Simulation summary

Calculations on Mn2IrCo (C2/m, #12) with PBEsol (remark: not the ground state) yield a length of lattice vector a of 8.311 Å, a lattice constant b of 2.560 Å, a unit-cell parameter c of 4.315 Å, a mass per unit volume of 13.28 g/cm³, an average nearest-neighbor distance of 2.432 Å and a ∠(a, c) of the conventional cell of 100.3 °.
Calculations on Ta2O5 (Pmm2, #25) (under uniaxial strain of +1% in the [001] direction) with mBJ yield a hole conductivity effective mass (directional harmonic mean) of 2.041 m₀.
With PBEsol, we obtain for NbSiC2 (P3m1, #156) (under uniaxial strain of -2.4% in the [0001] direction) a mean density of states in a window of roughly ±0.4 eV centred on EF of 0.218 states/eV per atom, an energy relative to the unstrained structure of 8.316 meV/atom and a uniaxial stress σ (positive in tension) of -8.788 GPa.
Calculations on Ga4AlBN6 (P3m1, #156) with PBEsol yield an average electron effective mass of 0.26 m₀.
Calculations on ZrTiTaN3 (P3m1, #156) with rSCAN (remark: doubtful: it includes the strain energy of another functional's geometry) yield a heat of formation of -1.7 eV/atom.
With PBE+D3(BJ), we obtain for ordered BiTeCl0.5I0.5 (P3m1, #156) a length of lattice vector a of 4.294 Å, a unit-cell parameter c of 13.07 Å, a mass per unit volume of 6.647 g/cm³ and an average nearest-neighbor distance of 3.053 Å.
Calculations on beta-Si3N4 (P63/m) (-2.4% biaxial strain in the (0001) plane, other dimensions held) with PBE (remark: doubtful: it includes the strain energy of another functional's geometry) yield an energy relative to the unstrained structure of 54.08 meV/atom.
Measurements on AlAs (cubic, F-43m) find a band gap of 2.16 eV (indirect). With RPBE, we obtain for AlAs (Pa-3) a computed bandgap of 0.3 eV.
Calculations on trigonal Te ((11-20) biaxial strain, ε = -1.5%) with PBE+D3(BJ) yield a (11-20) out-of-plane strain of 1.282 %.
Measurements on CoTi (Pm-3m) find a = 2.988 Å (cubic). Calculations on B2 CoTi (Pm-3m, #221) with PBE yield a length of lattice vector a of 2.985 Å, a mass per unit volume of 6.665 g/cm³ and an average nearest-neighbor distance of 2.585 Å.
With PBE, we obtain for ordered Mg0.2Zn0.8O (Cm, #8) ((100) biaxial strain, ε = -2%) a distance from O to its farthest first-shell neighbor of 2.002 Å and a (100) out-of-plane strain of 2.111 %.
With r2SCAN, we obtain for RuSi2 (Fm-3m, #225) a mean density of states in a window of roughly ±0.2 eV centred on EF of 0.692 states/eV per atom and a mean Fermi speed of 6.115 10⁵ m/s.
With LDA, we obtain for RhCo (P-6m2, #187) ((0001) biaxial strain, ε = +2%) a magnetic moment per atom of 1.2 μB per atom.
Calculations on Au2PbP2 (Cmcm, #63) ((001) biaxial strain, ε = -0.75%) with PBEsol yield a mean density of states in a window of roughly ±0.2 eV centred on EF of 0.328 states/eV per atom, an energy relative to the unstrained structure of 1.362 meV/atom and an average in-plane stress (tensile positive) of -1.389 GPa.
Calculations on Eu2Zn5Al (Cmcm, #63) with PBE+U yield a heat of formation of -0.2 eV/atom.
Calculations on ordered SrPd2AsSb0.5P0.5 (P4mm, #99) ((100) biaxial strain, ε = +2.4%) with PBEsol yield a mean density of states in a window of roughly ±0.2 eV centred on EF of 0.460 states/eV per atom, an energy relative to the unstrained structure of 11.01 meV/atom and an average in-plane stress (tensile positive) of 3.482 GPa.
With PET-OMat-S (machine-learned potential), we obtain for Li2VS2 (P-4m2, #115) (remark: without LO-TO splitting) a highest-frequency Γ mode without LO–TO splitting of 410 1/cm.
With WC, we obtain for LuNbO4 (P2/c, #13) (remark: doubtful: it includes the strain energy of another functional's geometry) a heat of formation of -3.4 eV/atom.
With PBEsol, we obtain for ordered CsI0.5Br0.5 (Fm-3m, #225) a softest optical mode frequency at q = 0 (negative if unstable) of 53.72 1/cm, an average high-frequency dielectric constant of 3.317, a static refractive index n(0) averaged over directions of 1.821 and a ne − no of 0.000.
When BP (F-43m) is measured, the smallest direct gap is 4.25 eV (film, photo- and electroreflectance). With PBE, we obtain for zinc-blende BP (F-43m) a computed smallest direct gap of 3.398 eV.
As measured, RbO4Cl (F-43m) has a volume of 18.65 Å³/atom (diffraction). Calculations on RbO4Cl (F-43m, #216) with PET-OMat-S+D3(BJ) (machine-learned potential) yield an average volume per atom of 19 A^3/atom.
Calculations on a nanosheet of VS2 (in-plane uniaxial ε = +3%, ⊥ shortest lattice translation, other dimensions kept constant) with PBEsol yield a computed bandgap of 0.0 eV.
Calculations on PbSi2 (P3m1, #156) with PBE yield an average volume per atom of 27 A^3/atom.
Calculations on NbW2Mo2 (Fmmm, #69) (under uniaxial strain of +1% in the [100] direction) with PBE yield a distance from W to its farthest first-shell neighbor of 3.239 Å and a mean transverse strain ε_trans of -0.270 %.
Calculations on V4AlSiC2 (Pm, #6) (at a pressure of 20 GPa) with PBEsol yield an average volume per atom of 11 A^3/atom.
Calculations on Sr2HfPbO6 (P4/mmm, #123) with PBE yield a mass per unit volume of 7.305 g/cm³, an average nearest-neighbor distance of 2.259 Å, a length of lattice vector a of 4.215 Å, a unit-cell parameter c of 8.404 Å and a mean bond length between the Hf site and its 6 nearest neighbours of 2.088 Å.
With BLYP, we obtain for NaHHf2O5 (Cm) (remark: doubtful: it includes the strain energy of another functional's geometry) a heat of formation of -2.9 eV/atom.
Calculations on CoP3 (Im-3, #204) with LDA (remark: doubtful) yield a mean density of states in a window of roughly ±0.4 eV centred on EF of 0.056 states/eV per atom.
With PET-MAD-S 1.6 (machine-learned potential), we obtain for KSbSe2 (P2/c, #13) ((100) biaxial strain, ε = -4.5%) (remark: without LO-TO splitting) a highest-frequency Γ mode without LO–TO splitting of 221 1/cm.
Calculations on LuBi2O4Cl (P4/mmm) (-1.5% biaxial strain in the (001) plane) with PBE yield a static dielectric constant κ of 24.
With PET-MAD-S 1.6 (machine-learned potential), we obtain for CaZrSn2Si2 (Imm2, #44) (remark: doubtful: it relaxed to a cell whose proportions differ from the given one's by over 8%) a softest optical mode frequency at q = 0 (negative if unstable) of 27.54 1/cm.
Calculations on YScO3 (R-3c, #167) (at a pressure of 1.5 GPa) with r2SCAN yield a computed smallest direct gap of 4.403 eV.